Calculated properties

HSE06 hybrid DFT predicts that TlGaSrS4 in P4/nbm has a formation energy from the elements of -0.97 eV atom⁻¹.
HSE06 hybrid DFT gives Cs2OsZnC6N6 in Fm-3m an onset of the high-absorption region (α ≥ 10/μm) of 5.728 eV, a reflectivity R(λ = 589 nm) of 7.846 %, a refractive index at 589 nm of 1.778, an extinction coefficient at 589 nm of 0.000, a refractive index at 193 nm of 1.637 and an extinction coefficient at 193 nm of 0.722.
PET-OMat-S (machine-learned potential) predicts that Ru2GeZn in P4/mmm has a G_Hill of 77.29 GPa, an E_Hill of 203.0 GPa, an elastic constant C11 of 287.4 GPa, an elastic constant C12 of 143.2 GPa, an elastic constant C13 of 131.9 GPa and an elastic constant C33 of 248.8 GPa.
DFT (PBEsol) predicts that ScMo5 in C2/m has a near-Fermi-level density of states (DOS, window half-width ≈ 0.2 eV) of 0.677 states/eV per atom.
PET-OMat-S (machine-learned potential) gives Sc2TeSe3 in P1 (biaxial ε∥ = -1.5%, (010) plane) an energy difference ΔE with respect to the unstrained lattice of 2.256 meV atom⁻¹ and an average in-plane stress (tensile positive) of -0.931 GPa.
optB88-vdW gives B19 RhMo ([100]–[001] shear strain: +4.5%) a near-Fermi-level density of states (DOS, window half-width ≈ 0.2 eV) of 0.790 states/eV per atom, an average Fermi velocity of 4.789 10⁵ m/s, an energy difference ΔE with respect to the unstrained lattice of 10.37 meV atom⁻¹ and a σ_shear of 5.088 GPa.
EAM (force field) predicts that CuAl4 in R-3m has a mean atomic volume of 15.7 Å³/atom.
MACE-MPA-0 (machine-learned potential) predicts that enargite Cu3AsS4 (biaxial ε∥ = +0.5%, (100) plane) has a mean atomic volume of 18.7 Å³/atom. As measured, unstrained Cu3AsS4 (Pmn21) has a volume of 18.27 Å³/atom (diffraction).